Computed values

compound	symmetry	system	experimental value	method	remark	result
Ge3Si(10-10) surface	P63mc	H-capped slab of thickness 3.4 Å	-	PBEsol	-	electron affinity 3.19 eV
ZrPtSi2	Pmn21	-	-	PBEsol	-	lattice constant a 4.064 Å; lattice constant b 5.750 Å; lattice constant c 5.296 Å
orthorhombic WP(001) surface	-	thickness t = 9.3 Å	-	PBEsol	-	work function 4.89 eV
Mg2STe	Cm	Bi substituting for Te, under +2.4% of biaxial strain in the (11-20) plane (on the ordered crystal's own axes), 1 in 8	-	PBE	-	net spin moment of the cell 0.997 μB; largest spin moment on one atom 0.294 μB
ZrW2TiC4(010) surface	C2/m	thickness t = 6.2 Å	-	PBE	-	surface energy 2.85 J/m2
Cd2PCl(11-20) surface	P3m1	thickness t = 4.3 Å	-	PBEsol	-	surface energy 0.19 J/m2
MnO	-	(001) film, about 11 Å thick, with Mg for the outermost Mn	-	PW91	-	work function 2.12 eV
Te2Se	C2	Br substituting for Se, 1 in 8	-	PBEsol	-	lattice constant a 7.253 Å; lattice constant b 4.259 Å; lattice constant c 5.652 Å; mean distance from the doped site to its 2 nearest neighbours 3.011 Å; change in volume per atom 0.350 %
BiSbTe3	R3m	sheet, 3 monolayers	-	PET-OMat-S+D3(BJ) (machine-learned potential)	-	cleavage energy 0.40 J/m2
Be3P2	Ia-3	Cu substituting for Be, 1 in 24	-	PBEsol	doubtful	substitution energy 0.42 eV
WMo2Si6	C222	(001) surface, 6.6 Å film	-	HSE06	-	calculated band gap 0.00 eV
Ga6P5As	P3m1	Se atom occupying a P lattice site (Se_{P}) (site 1 of 5), 1 in every 15 substituted	-	PBEsol+D3(BJ)	doubtful: it includes the strain energy of another functional's geometry	substitution energy 0.76 eV
PtCuAl2	P4mm	Ni substituting for Pt, 1 in 8	-	r²SCAN	-	substitution energy 0.68 eV
CaH4CdO4	-	neutral H vacancy (V_{H}) (site 1 of 2) in a sheet, 20-atom simulation cell	-	HSE06@PBE	-	calculated gap between filled and empty levels 2.339 eV; net spin moment of the cell 1 μB; largest spin moment on one atom 0.455 μB
Nb2SSe3	P3m1	neutral B interstitial (B_{i}), 24-atom simulation cell, with respect to the elemental phases	-	r²SCAN+D3(BJ)	-	formation energy 0.44 eV
CoNi2Si6	P-3m1	Mn atom occupying a Co lattice site (Mn_{Co}), 1 in every 4 substituted	-	PET-OMat-S (machine-learned potential)	-	substitution energy 1.00 eV
akimotoite (MgSiO3)	R-3	-	shear modulus 132 GPa (single crystal, Brillouin spectroscopy at room conditions), C11 472 GPa (ilmenite structure, 298 K), C12 168 GPa (ilmenite, single crystal), C13 70 GPa (ilmenite, single crystal), C33 368 GPa (single crystal, Brillouin spectroscopy at room conditions); MgSiO3 (phase not stated): Young's modulus 90 GPa (ceramic)	rigid-ion Morse (force field)	-	shear modulus (Hill average) 76.74 GPa; Young's modulus (Hill average) 202.8 GPa; elastic constant C11 361.6 GPa; elastic constant C12 154.0 GPa; elastic constant C13 81.83 GPa; elastic constant C33 353.8 GPa
C11b MoGe2	-	Re atom occupying a Mo lattice site (Re_{Mo}), 1 in every 9 substituted	-	PET-OMat-S (machine-learned potential)	-	substitution energy 0.62 eV
Pt5PdSi3	C2	(100) surface, 18.4 Å film	-	r²SCAN	-	calculated band gap 0.00 eV
WMo	C2/m	neutral Mo vacancy (V_{Mo}) (next to 4 Mo and 4 W), 24-atom simulation cell	-	r²SCAN	-	density of states within about 0.4 eV of the Fermi level 0.539 states/eV per atom
In3GaSe4	P3m1	Hg atom occupying a Ga lattice site (Hg_{Ga}), 1 in every 4 substituted	-	LDA	doubtful	net spin moment of the cell 0.000 μB; largest spin moment on one atom 0.000 μB
HfZrSnS6	-	sheet	-	HSE06@PBE	-	ionization potential 7.23 eV
LaScAlGaO6	R3	-	-	GW (G0W0@PBE)	-	calculated band gap 6.79 eV
PdTaNbSe6	Cm	sheet, 1L	-	rVV10	-	density of states within about 0.2 eV of the Fermi level 0.155 states/eV per atom
fluorite-type BaCl2	-	-	BaCl2 (Pnma): formation enthalpy -858.6 kJ/mol	PBEsol	-	formation energy -2.65 eV/atom
AgReO4(001) surface	I41/a	thickness t = 11.3 Å	-	BLYP	doubtful: it includes the strain energy of another functional's geometry	surface energy -0.03 J/m2
CdH2(111) surface	Fm-3m	thickness t = 17.5 Å	-	r²SCAN	doubtful: the cells may differ in a second way, such as a distortion that only some of them made, so their differences needn't come from the stated change	work function 4.03 eV
HfZrTi2Ge4Si4	C222	-	-	PET-OMAD-S (machine-learned potential)	-	volume 15.8 Å³/atom
AuPS4(100) surface	I-4	thickness t = 6.6 Å	-	HSEsol	-	ionization potential 6.92 eV
SrB6	Pm-3m	(110) surface, 11.8 Å film	-	SCAN	doubtful: it includes the strain energy of another functional's geometry	surface energy 3.09 J/m2
InNbO4(001) surface	P2/c	thickness t = 5.2 Å	-	PBE0@PBE	-	calculated band gap 5.16 eV
Pt2AuAg(010) surface	C2/m	thickness t = 5.6 Å	-	WC	-	density of states within about 0.2 eV of the Fermi level 0.827 states/eV per atom